DFT results

Q: What does r2SCAN meta-GGA give for BaLu2O4 [Cmcm]?
A: The volume is 15.0 Å³ per atom.

Task: estimate the r2SCAN meta-GGA result for tetragonal Al₂GeSe [I4̄2d].
Answer: volume 23.7 Å³ per atom

Q: What does r²SCAN+rVV10 give for orthorhombic Bi₂Sc₃Te [Cmcm]?
A: The volume is 26.7 Å³ per atom.

Task: estimate the HSE06 hybrid DFT result for Bi8In3Nb4AsO28 [P2/m].
Answer: volume 13.8 Å³ per atom

Q: What does r²SCAN+rVV10 give for trigonal Bi₂CaMg₂ [P3̄m1]?
A: The volume is 29.7 Å³ per atom.
As measured, it has a volume of 29.76 Å³/atom (diffraction).

Q: What does r²SCAN+rVV10 give for triclinic Ag₂CdGeSe₃Te [P1]?
A: The volume is 26.9 Å³ per atom.

Task: estimate the r2SCAN meta-GGA result for tetragonal Be₂CuRh [P4/mmm].
Answer: volume 10.1 Å³ per atom

Task: estimate the B3LYP result for Cu8ZrSi3S12 [P1].
Answer: volume 19.5 Å³ per atom

Q: What does r2SCAN meta-GGA give for trigonal Zr₂CH [P3m1]?
A: The volume is 13.2 Å³ per atom.

Task: estimate the r2SCAN meta-GGA result for monoclinic As₂GdPd₃ [C2/m].
Answer: volume 17.9 Å³ per atom

Task: estimate the r2SCAN meta-GGA result for tetragonal Co₁₅Ge₁₆Mg₁₆Pt [I4̄2m].
Answer: volume 15.4 Å³ per atom

Q: What does r2SCAN meta-GGA give for W3MoS8 [P-6m2]?
A: The volume is 19.1 Å³ per atom.

Task: estimate the r2SCAN meta-GGA result for triclinic AlCoGa₁₄O₂₄ [P1].
Answer: volume 10.3 Å³ per atom

Task: estimate the HSE06 hybrid DFT result for orthorhombic AgC₂LaO₆ [Pmc2₁].
Answer: volume 12.6 Å³ per atom

Task: estimate the r2SCAN meta-GGA result for cubic HgPb₂₆ [Fm3̄m].
Answer: volume 30.9 Å³ per atom

Task: estimate the r²SCAN+rVV10 result for orthorhombic Nd₃SbTe₂ [Immm].
Answer: volume 31.9 Å³ per atom